We ran r²SCAN on rhombohedral V₃Si₂N₆ (space group R3m) (remark: the magnetic order is undecided) and found that its maximum local moment m_max is 0.15 μ_B, its Js is 0.06 T, its absolute spin polarisation at the Fermi level is 46 % and its energy change from FM to the most stable non-FM ordering is 0.0 meV per magnetic atom. We ran r²SCAN on tetragonal Cr₂O₄F (space group P4/n) and found that its maximum local moment m_max is 2.27 μ_B, its Js is 0.00 T and its energy change from FM to the most stable non-FM ordering is -29 meV per magnetic atom. We ran r2SCAN+U on hexagonal Y₂Cu₂O₅ (space group P-62m) and found that its maximum local moment m_max is 0.66 μ_B, its Js is 0.00 T and its energy change from FM to the most stable non-FM ordering is -25.6 meV per magnetic atom. When CuCoO2 (space group P42/mmc) is calculated with r2SCAN+U, the maximum local moment m_max is 2.43 μ_B, the Js is 0.00 T and the energy change from FM to the most stable non-FM ordering is -36 meV per magnetic atom. We ran r2SCAN+U on rhombohedral Cm₇Mo₇O₃₀ (space group R-3) (remark: the magnetic order is undecided) and found that its maximum local moment m_max is 6.62 μ_B, its Js is 0.97 T and its energy change from FM to the most stable non-FM ordering is -11 meV per magnetic atom. When tetragonal TaNi₂B₂ (space group I4/mmm) is calculated with r²SCAN (remark: the magnetic order is undecided), the maximum local moment m_max is 0.16 μ_B, the Js is 0.00 T, the absolute spin polarisation at the Fermi level is 0.00 % and the energy change from FM to the most stable non-FM ordering is -1 meV per magnetic atom. When rhombohedral KBa₂SrTi₂Ta₂O₁₂ (space group R-3m) is calculated with r²SCAN, the maximum local moment m_max is 0.26 μ_B, the Js is 0.00 T, the absolute spin polarisation at the Fermi level is 0.00 % and the energy change from FM to the most stable non-FM ordering is -8 meV per magnetic atom. We ran r2SCAN+U on rhombohedral Pb₂CoMnO₆ (space group R3) and found that its maximum local moment m_max is 2.69 μ_B, its Js is 0.58 T and its energy change from FM to the most stable non-FM ordering is 3 meV per magnetic atom. We ran r²SCAN on orthorhombic W₄FeB₄ (space group Immm) and found that its maximum local moment m_max is 2.50 μ_B, its Js is 0.00 T, its absolute spin polarisation at the Fermi level is 0.00 % and its energy change from FM to the most stable non-FM ordering is -24 meV per magnetic atom. We ran r²SCAN on Ti2NbCd3 (space group Amm2) and found that its maximum local moment m_max is 0.59 μ_B, its Js is 0.00 T, its absolute spin polarisation at the Fermi level is 0.00 % and its energy change from FM to the most stable non-FM ordering is -12 meV per magnetic atom. When monoclinic Li₂CuTiO₄ (space group C2/m) is calculated with r2SCAN+U, the maximum local moment m_max is 0.68 μ_B, the Js is 0.00 T and the energy change from FM to the most stable non-FM ordering is -1.7 meV per magnetic atom. We ran r²SCAN on orthorhombic ZnMn₂WN₄ (space group Pmn2₁) and found that its maximum local moment m_max is 3.77 μ_B, its Js is 0.00 T and its energy change from FM to the most stable non-FM ordering is -194 meV per magnetic atom. We ran r2SCAN+U on rhombohedral BeFeSiO₄ (space group R-3) and found that its maximum local moment m_max is 3.33 μ_B, its Js is 0.00 T and its energy change from FM to the most stable non-FM ordering is -13 meV per magnetic atom. We ran r²SCAN on V4NiB4 (space group Immm) (remark: the magnetic order is undecided) and found that its maximum local moment m_max is 0.25 μ_B, its Js is 0.00 T, its absolute spin polarisation at the Fermi level is 0.00 % and its energy change from FM to the most stable non-FM ordering is -1 meV per magnetic atom. We ran r2SCAN+U on monoclinic HfVO₄ (space group C2/m) (remark: the magnetic order is undecided) and found that its maximum local moment m_max is 0.74 μ_B, its Js is 0.15 T and its energy change from FM to the most stable non-FM ordering is 0.0 meV per magnetic atom. When Na14Cu7Ti5Sn2O28 (space group P2/m) is calculated with r2SCAN+U (remark: the magnetic order is undecided), the maximum local moment m_max is 0.68 μ_B, the Js is 0.13 T and the energy change from FM to the most stable non-FM ordering is -1 meV per magnetic atom. We ran r²SCAN on tetragonal Ba₄PbBi₂ (space group I-42d) and found that its maximum local moment m_max is 0.66 μ_B, its Js is 0.00 T, its absolute spin polarisation at the Fermi level is 0.00 % and its energy change from FM to the most stable non-FM ordering is -16 meV per magnetic atom. We ran r²SCAN on trigonal MgCrTe₂ (space group P-3m1) and found that its maximum local moment m_max is 3.82 μ_B, its Js is 0.47 T, its absolute spin polarisation at the Fermi level is 100 % and its energy change from FM to the most stable non-FM ordering is 34.5 meV per magnetic atom. When orthorhombic Cu₅ZnTi₄Ta₄O₂₄ (space group P222) is calculated with r2SCAN+U, the maximum local moment m_max is 0.70 μ_B, the Js is 0.03 T and the energy change from FM to the most stable non-FM ordering is -3 meV per magnetic atom. When SrFe2Si2 (space group I4/mmm) is calculated with r²SCAN, the maximum local moment m_max is 2.12 μ_B, the Js is 0.00 T, the absolute spin polarisation at the Fermi level is 0.00 % and the energy change from FM to the most stable non-FM ordering is -32 meV per magnetic atom. As measured, Ba2MnWO6 (Fm-3m) has an ordered moment of 4.5 μB (for Mn, give or take 0.1, at 2 K, by neutron diffraction, on a powder). We ran r2SCAN+U on double perovskite barium manganese tungstate (space group Fm-3m) and found that its maximum local moment m_max is 4.24 μ_B, its Js is 0.00 T and its energy change from FM to the most stable non-FM ordering is -8 meV per magnetic atom. We ran r²SCAN on rhombohedral Mn₂Fe₃Ni₃ (space group R-3m) and found that its maximum local moment m_max is 3.67 μ_B, its Js is 2.29 T, its absolute spin polarisation at the Fermi level is 61 % and its energy change from FM to the most stable non-FM ordering is 44 meV per magnetic atom. We ran r²SCAN on cubic Ni₇O₈ (space group Fm-3m) and found that its maximum local moment m_max is 1.57 μ_B, its Js is 0.00 T and its energy change from FM to the most stable non-FM ordering is -168 meV per magnetic atom. We ran r²SCAN on LiTiAl2 (space group I4/mmm) and found that its maximum local moment m_max is 0.86 μ_B, its Js is 0.00 T, its absolute spin polarisation at the Fermi level is 0.00 % and its energy change from FM to the most stable non-FM ordering is -39 meV per magnetic atom. We ran r²SCAN on rhombohedral ZnReO₃ (space group R32) and found that its maximum local moment m_max is 1.09 μ_B, its Js is 0.00 T and its energy change from FM to the most stable non-FM ordering is -105 meV per magnetic atom. When CoPtSi (space group F-43m) is calculated with r²SCAN, the maximum local moment m_max is 0.96 μ_B, the Js is 0.00 T, the absolute spin polarisation at the Fermi level is 0.00 % and the energy change from FM to the most stable non-FM ordering is -19 meV per magnetic atom. When orthorhombic Mg₂FeGaAl₂O₈ (space group P222₁) is calculated with r2SCAN+U, the maximum local moment m_max is 4.02 μ_B, the Js is 0.00 T and the energy change from FM to the most stable non-FM ordering is -7 meV per magnetic atom. We ran r2SCAN+U on rhombohedral ZnNi₃F₈ (space group R-3) (remark: the magnetic order is undecided) and found that its maximum local moment m_max is 1.76 μ_B, its Js is 0.19 T and its energy change from FM to the most stable non-FM ordering is -7 meV per magnetic atom. We ran r2SCAN+rVV10 on O3-type NaVS₂ (remark: the magnetic order is undecided) and found that its maximum local moment m_max is 1.78 μ_B, its Js is 0.33 T and its energy change from FM to the most stable non-FM ordering is 1 meV per magnetic atom. In the lab, MnFeAl2 (alloy, Pm-3m) shows a saturation moment per atom of 0.4725 μB (5 K, vibrating sample magnetometry). We ran r²SCAN on MnFeAl2 (space group I4/mmm) and found that its maximum local moment m_max is 3.24 μ_B, its Js is 0.00 T and its absolute spin polarisation at the Fermi level is 0.00 %. When tetragonal Sr₃Ca₂ZrIr (space group P4/nmm) is calculated with r²SCAN, the maximum local moment m_max is 0.05 μ_B, the Js is 0.03 T and the absolute spin polarisation at the Fermi level is 4 %. Measurements on NiTa2O6 (P42/mnm) find an ordered moment of 1.6 μB (for Ni, 1.5 K, neutron powder diffraction). We ran r2SCANh on NiTa2O6 (space group Pbcn) and found that its maximum local moment m_max is 1.70 μ_B, its Js is 0.00 T and its energy change from FM to the most stable non-FM ordering is -5 meV per magnetic atom.